First-principles data

Crystal	Space group	System	Functional	Remark	Result	expt.
tetragonal Ba$_{2}$Sc$_{2}$O$_{5}$	P4/mmm, no. 123	-	DFT-PBEsol	-	calculated band-gap energy 1.6 eV	-
orthorhombic silicon disulfide	Ibam, no. 72	-	HLE17	-	calculated band-gap energy 3.6 eV	-
cubic HfRuSn	F$\bar{4}$3m, no. 216	-	HISS+SOC	-	electronic DOS in a window of about ±0.2 eV centered on the Fermi energy 1.113 states/eV per atom; average band velocity magnitude at E$_{F}$ 3.654 10⁵ m/s	-
orthorhombic InAlPSb	Pmm2, no. 25	at a pressure of 1.5 GPa	DFT-r2SCAN	-	volume per atom 27 A^3/atom	-
rhombohedral Rb$_{3}$WO$_{3}$F$_{3}$	R3, no. 146	-	optB88-vdW	-	frequency of the lowest Γ-point optical mode (negative values denote imaginary frequencies) 47.89 1/cm	-
rhombohedral LiBiS$_{2}$	R$\bar{3}$m, no. 166	(0001) in-plane biaxial strain of +0.75%	GW (G0W0 from PBE)	-	calculated min. direct gap 1.936 eV	-
rhombohedral Al$_{4}$P$_{2}$AsSb	R3m, no. 160	-	DFT-r2SCAN	-	electron effective mass m* 0.33 mₑ	-
tetragonal tristrontium aluminate (Sr$_{3}$Al$_{2}$O$_{6}$)	I4/mmm, no. 139	-	MACE-MPA-0 (machine-learned potential)	-	second-order elastic constant C$_{44}$ 69.64 GPa; VRH Poisson's ratio 0.255; polycrystalline longitudinal sound velocity 6.735 km/s; polycrystalline transverse sound velocity 3.861 km/s; Debye temperature from elastic constants 539.7 K	-
scheelite-type yttrium orthovanadate	-	biaxially strained by -3% in the (100) plane, cell otherwise fixed	MVS	-	calculated min. direct gap 3.198 eV	unstrained YVO4 (zircon, I41/amd): band gap = 3.8 eV (single crystal, optical absorption and reflectance)
triclinic CsRb$_{3}$H$_{4}$Se$_{4}$	P1, no. 1	-3% strain along [100], no Poisson relaxation	DFT-r2SCAN	without LO-TO splitting	highest phonon wavenumber at q = 0 (without LO–TO splitting) 2367 1/cm	-
orthorhombic BeZn$_{4}$SeTe$_{4}$	Imm2, no. 44	(001) in-plane biaxial strain of +1.5%	DFT-r2SCAN	-	calculated band-gap energy 1.9 eV	-
orthorhombic Y$_{2}$Co$_{2}$SiGe	Imma, no. 74	-	r²SCAN+rVV10	-	ΔH$_{f}$ -0.7 eV/atom	-
tetragonal YScCu	I4mm, no. 107	-	HSEsol	-	calculated band-gap energy 0.0 eV	-
tetragonal InGa$_{2}$P$_{2}$As	I$\bar{4}$m2, no. 119	-	GFN1-xTB (tight binding)	-	incompressibility 70 GPa	-
orthorhombic lanthanum gallate	Pnma, no. 62	(001) in-plane biaxial strain of -1.5%	DFT-HSE06	-	calculated band-gap energy 5.4 eV	unstrained LaGaO3 (orthorhombic perovskite, Pnma): band gap = 4.4 eV
tetragonal iron(II) oxide (FeO)	P4$_{2}$/mmc, no. 131	fixed CuO cell	DFT-PBEsol	-	magnetization M 1.1 μB/atom	-